Compound	Symmetry	Case	Functional	Remark	Result	measured
BaSrTi$_2$O$_6$	Imm2	(001)-plane biaxial strain: +0.75%	GGA-PBEsol	-	strain-induced change in total energy 1.487 meV per atom; average in-plane stress (tensile positive) 2.615 GPa	-
SrPbZr2O6	Pmm2	-3.6% uniaxial strain along [010], other dimensions held	MACE-MPA-0+D3(BJ) (machine-learned potential)	-	strain-induced change in total energy 15.93 meV per atom; longitudinal stress in uniaxial tension (+) or compression (−) -9.765 GPa	-
Pt$_2$Si	I4/mmm	-	PW91	-	mean density of states in a window of roughly ±0.2 eV centred on E$_F$ 0.253 states/eV per atom; ⟨v$_F$⟩ 10.48 10⁵ m/s; polarization-averaged intraband plasma energy 7.039 eV; intraband plasma energy for polarisation parallel to the basal plane 5.908 eV; free-carrier plasma energy in the c direction 8.879 eV; orientationally averaged ρλ figure of merit 11.31 10⁻¹⁶ Ω m²	-
Ga$_3$Al$_3$P$_4$As$_2$	Pmm2	-	DFT-LDA	-	conduction-band effective mass 0.33 m₀	-
Y$_2$AsPSe$_8$	I$\bar{4}$m2	-	LAK	-	calculated energy gap 0.00 eV	-
Pb$_5$SSe$_2$Te$_2$	Imm2	-	GGA-PBEsol	-	theoretical density 8.236 g/cm^3; mean NN distance 3.041 Å; lattice constant a 4.376 Å; b 6.229 Å; c-axis length 21.91 Å; average distance from the Pb site to its 6 nearest neighbors 3.106 Å	-
Pb$_2$TiTaO$_6$	P4/mmm	+1.6% [110] uniaxial strain	SCAN	doubtful	net spin moment 0.07 μB per atom	-
FeCoNi	P3m1	-2% [0001] uniaxial strain	GGA-PBEsol	-	calculated energy gap 0.00 eV	-
Mg$_2$HgTe$_3$	Imm2	-	GGA-PBE	-	direction-averaged hole mass m$_h$ (harmonic mean) 0.276 m₀	-
ScLu$_2$AlO$_6$	R3	-	HSE06 hybrid DFT	-	calculated minimum direct energy gap 6.465 eV	-
InGa2AlSb4	R3m	-3% uniaxial strain along [0001]	SevenNet-0 (machine-learned potential)	-	atomic volume 31.4 Å³ per atom	-
Ge$_2$SbS$_2$I$_3$	Cmcm	at a pressure of 1 GPa	rev-vdW-DF2	-	maximum first-shell bond length around iodine 3.342 Å; (V − V$_0$)/V$_0$ -3.465 %	-
MgGeNAs	P3m1	-	GGA-PBEsol	-	theoretical density 4.312 g/cm^3; mean NN distance 2.052 Å; lattice constant a 3.638 Å; c-axis length 6.244 Å; average distance from the As site to its 3 nearest neighbors 2.417 Å	-
GdRu$_2$Zn$_{10}$	Cmcm	-	PBE+U	-	lattice constant a 8.859 Å; b 10.66 Å; c-axis length 8.825 Å	-
2H-ZnS	-	(0001)-plane biaxial strain: +2.4%	HSE06@PBE	-	calculated energy gap 3.02 eV	unstrained ZnS (2H, P63mc): band gap 3.91 eV (2 K, gap at Gamma)
InAlP$_2$	P3m1	(11$\bar{2}$0)-plane biaxial strain: +1%	PBE0@PBE	-	calculated energy gap 2.70 eV	Al0.5In0.5P (alloy, F-43m): smallest direct gap 2.69 eV (film, 5 K)
WMo2N3	C2/m	+5.4% shear strain between [100] and [010]	PET-MAD-S 1.6 (machine-learned potential)	-	strain-induced change in total energy 20.19 meV per atom; shear stress τ 12.32 GPa	-
In$_2$AlNSb$_2$	I$\bar{4}$m2	(001)-plane biaxial strain: -3%	GGA-PBEsol	-	ε$_⊥$ (normal to the (001) plane) 4.834 %	-
TiNb$_3$Cu$_6$Al$_2$	P$\bar{3}$m1	using the TiNb$_3$Ru$_6$Al$_2$ cell parameters	GGA-PBEsol	-	mean density of states in a window of roughly ±0.4 eV centred on E$_F$ 0.750 states/eV per atom	-
Ru$_3$Rh	Pm$\bar{3}$m	(110)-plane biaxial strain: +3%	GGA-PBEsol	-	mean density of states in a window of roughly ±0.2 eV centred on E$_F$ 1.040 states/eV per atom; ⟨v$_F$⟩ 5.737 10⁵ m/s; strain-induced change in total energy 49.88 meV per atom; average in-plane stress (tensile positive) 18.83 GPa	-
Ti$_2$CN	P$\bar{3}$m1	-	GGA-PBE	-	mean density of states in a window of roughly ±0.4 eV centred on E$_F$ 0.293 states/eV per atom	-
CdZrO$_2$Br$_2$	P4mm	-	PBE+rVV10L	doubtful	direction-averaged hole mass m$_h$ (harmonic mean) 1.555 m₀	-
InAgRbCsI6	F-43m, #216	-	PET-MAD-S 1.6 (machine-learned potential)	-	lowest zone-center optical phonon frequency (negative if imaginary) 27.28 cm⁻¹	-
Ti$_3$Ni$_3$GeSi$_2$	P$\bar{6}$	-	MACE-MPA-0 (machine-learned potential)	-	elastic tensor component C$_{44}$ 119.6 GPa	-
CoPt3Ni4Si8	Cm	-0.5% uniaxial strain along [001]	GGA-PBEsol	-	mean density of states in a window of roughly ±0.4 eV centred on E$_F$ 0.280 states/eV per atom; strain-induced change in total energy 0.189 meV per atom; longitudinal stress in uniaxial tension (+) or compression (−) -0.943 GPa	-
HfWS$_4$	P$\bar{4}$m2	-	PET-OMat-S (machine-learned potential)	-	heat of formation -0.62 eV/atom	-
wurtzite AlSb	P6$_3$mc	-	SCAN	-	calculated minimum direct energy gap 1.268 eV	AlSb (F-43m): smallest direct gap 2.22 eV
HfTi$_3$O$_8$	Cm	under biaxial strain of +3.6% in the (001) plane, other dimensions fixed	GFN1-xTB (tight binding)	-	calculated energy gap 1.90 eV	-
ThFe$_4$Al$_8$	I4/mmm	-	AM05	-	net spin moment 0.39 μB per atom	-
BaCo$_8$P$_4$	I4/m	-	GGA-PBE	-	highest spin moment of any atom 0.000 μ_B	-
In$_2$Ga$_2$N$_3$As	P3m1	at a pressure of 4 GPa	PBE+D3(BJ)	doubtful: the k-mesh, or the interpolation on it, may be too coarse	mean density of states in a window of roughly ±0.2 eV centred on E$_F$ 0.221 states/eV per atom	-
Li$_2$TaNbO$_6$	R$\bar{3}$	under biaxial strain of +4.5% in the (0001) plane, other dimensions fixed	SevenNet-l3i5 (machine-learned potential)	-	strain-induced change in total energy 36.27 meV per atom; average in-plane stress (tensile positive) 10.06 GPa	-